{"compound": "ReFeCaNaO6", "space_group": "#4", "method": "DFT (r2SCAN)", "formation energy from the elements [eV/atom]": -2.16}
{"compound": "tungsten hemiboride (W2B)", "space_group": "#140", "lab value": "formation enthalpy -87 kJ/mol (single crystal)", "method": "DFT-PBEsol", "formation energy from the elements [eV/atom]": -0.30}
{"compound": "ScGa7Se20", "space_group": "Cm", "method": "rev-vdW-DF2", "formation energy from the elements [eV/atom]": -0.47}
{"compound": "Ce3AsS3", "space_group": "P213", "method": "DFT (r2SCAN)", "formation energy from the elements [eV/atom]": -2.22}
{"compound": "Zn11Hf3", "space_group": "#71", "method": "DFT (r2SCAN)", "formation energy from the elements [eV/atom]": -0.21}
{"compound": "AlPt7", "space_group": "#225", "method": "DFT (r2SCAN)", "formation energy from the elements [eV/atom]": -0.35}
{"compound": "TaHf4N4", "space_group": "#87", "method": "DFT-PBEsol", "formation energy from the elements [eV/atom]": -1.64}
{"compound": "CuErSi", "space_group": "#194", "method": "DFT (r2SCAN)", "formation energy from the elements [eV/atom]": -0.74}
{"compound": "Ru2ZnO6", "space_group": "#136", "method": "DFT (r2SCAN)", "formation energy from the elements [eV/atom]": -1.19}
{"compound": "NiMgO2", "space_group": "#123", "method": "DFT (r2SCAN)", "formation energy from the elements [eV/atom]": -2.09}
{"compound": "PtKN", "space_group": "#131", "method": "DFT (r2SCAN)", "formation energy from the elements [eV/atom]": -0.19}
{"compound": "CaLi4P2", "space_group": "#166", "method": "DFT (r2SCAN)", "formation energy from the elements [eV/atom]": -0.96}
{"compound": "Ga3ZnZr2", "space_group": "#8", "method": "DFT (r2SCAN)", "formation energy from the elements [eV/atom]": -0.61}
{"compound": "W5Nb", "space_group": "#65", "method": "DFT (r2SCAN)", "formation energy from the elements [eV/atom]": -0.05}
{"compound": "PbCaCl4", "space_group": "#12", "method": "r2SCAN+rVV10", "formation energy from the elements [eV/atom]": -2.07}
{"compound": "cadmium germanium diphosphide chalcopyrite", "lab value": "formation enthalpy -97.2 kJ/mol, or -0.252 eV/atom", "method": "DFT (r2SCAN)", "formation energy from the elements [eV/atom]": -0.17}
{"compound": "Th2Ge3", "space_group": "#69", "system": "no spin", "method": "DFT (r2SCAN)", "formation energy from the elements [eV/atom]": -0.76}
{"compound": "Zn3RhMg2", "space_group": "#166", "method": "DFT (r2SCAN)", "formation energy from the elements [eV/atom]": -0.40}
{"compound": "CoO2", "space_group": "P42/mnm", "method": "DFT (r2SCAN)", "formation energy from the elements [eV/atom]": -1.12}
{"compound": "orthorhombic zinc tin nitride", "space_group": "#33", "method": "HSE06+D3", "formation energy from the elements [eV/atom]": -0.07}
{"compound": "CoPt8", "space_group": "I4/mmm", "method": "DFT (r2SCAN)", "formation energy from the elements [eV/atom]": -0.08}
{"compound": "Pb16Ti7GeO32", "space_group": "Cm", "method": "r2SCANh", "formation energy from the elements [eV/atom]": -1.99}
{"compound": "CaYF5", "space_group": "C2/c", "method": "DFT (r2SCAN)", "formation energy from the elements [eV/atom]": -4.33}
{"compound": "NiMg2Sc", "space_group": "#139", "method": "DFT (r2SCAN)", "formation energy from the elements [eV/atom]": -0.19}
{"compound": "NaCl-type scandium monosulphide", "lab value": "formation enthalpy -413 kJ/mol (powder, 298 K, mass-loss Knudsen effusion)", "method": "DFT (r2SCAN)", "formation energy from the elements [eV/atom]": -2.11}
{"compound": "Mo3Nb4Ti", "space_group": "#47", "method": "revTPSS", "formation energy from the elements [eV/atom]": -0.08}
{"compound": "RhRu", "space_group": "#187", "method": "DFT (r2SCAN)", "formation energy from the elements [eV/atom]": 0.03}
{"compound": "cubic zirconium pyrovanadate", "space_group": "#205", "method": "DFT (r2SCAN)", "formation energy from the elements [eV/atom]": -2.89}
{"compound": "Sn3Mn5", "space_group": "#193", "method": "DFT (r2SCAN)", "formation energy from the elements [eV/atom]": 0.03}
{"compound": "InAuSe2", "space_group": "#12", "method": "r2SCAN+rVV10", "formation energy from the elements [eV/atom]": -0.38}
{"compound": "HfPbS3", "space_group": "#62", "method": "r2SCAN+rVV10", "formation energy from the elements [eV/atom]": -1.37}
{"compound": "Sn2Zr", "space_group": "#70", "method": "r2SCAN+rVV10", "formation energy from the elements [eV/atom]": -0.49}